Calculated properties

Hf$_{2}$SnGeO$_{8}$ (space group Immm, orthorhombic), -0.8% biaxial strain in the (001) plane
functional: MACE-MPA-0 (machine-learned potential)
V/N: 12 Å^3/atom

Mg$_{2}$HfTiO$_{6}$ (space group Fm$\bar{3}$m, cubic)
functional: MACE-MPA-0 (machine-learned potential)
V/N: 12 Å^3/atom

CdI2-type iron(II) iodide, -1% uniaxial strain along [11-20]
functional: rev-vdW-DF2
V/N: 30 Å^3/atom

TaSiC$_{2}$ (space group P6$_{3}$mc, hexagonal)
functional: MACE-MPA-0 (machine-learned potential)
V/N: 12 Å^3/atom

AlW$_{2}$Mo$_{3}$ (space group Pm, monoclinic), +1% biaxial strain in the (100) plane
functional: PET-MAD-S 1.6 (machine-learned potential)
V/N: 16 Å^3/atom

SRO (SrRuO$_{3}$) (space group Imma, orthorhombic), +1.5% biaxial strain in the (001) plane
functional: DFT-PBEsol
V/N: 12 Å^3/atom
observed: unstrained SrRuO3 (Pnma): volume 12.08 Å³/atom (diffraction)

titanium (Ti) (space group Im$\bar{3}$m, cubic)
functional: LAK
V/N: 18 Å^3/atom
observed: volume 17.68 Å³/atom (298 K, diffraction)

Heusler Co$_{2}$FeGe (space group Fm$\bar{3}$m, cubic)
functional: SevenNet-l3i5 (machine-learned potential)
V/N: 12 Å^3/atom

α-potassium bifluoride, -1.5% uniaxial strain along [100]
functional: MACE-MPA-0 (machine-learned potential)
V/N: 14 Å^3/atom
observed: unstrained KHF2 (I4/mcm): volume 13.68 Å³/atom (diffraction)

antiperovskite Ti$_{3}$TlC
functional: optB88-vdW
V/N: 15 Å^3/atom

MoWN2 (space group P3m1)
functional: DFT-PBE
V/N: 10 Å^3/atom

ScYO$_{3}$ (space group P3m1, trigonal)
functional: DFT-PBE
V/N: 13 Å^3/atom

Sr2ZrSnO6 (space group I4/m), +0.75% biaxial strain in the (001) plane
functional: rigid-ion Morse (force field)
V/N: 14 Å^3/atom

Li$_{2}$TaVO$_{6}$ (space group R3, rhombohedral)
functional: PET-OMat-S (machine-learned potential)
V/N: 10 Å^3/atom

Ti$_{8}$CN$_{3}$ (space group C222, orthorhombic), +3.6% biaxial strain in the (001) plane
functional: DFT-PBEsol
V/N: 13 Å^3/atom

beta-NiZn (space group Pm-3m)
functional: LAK
V/N: 12 Å^3/atom
observed: volume 12.30 Å³/atom (diffraction)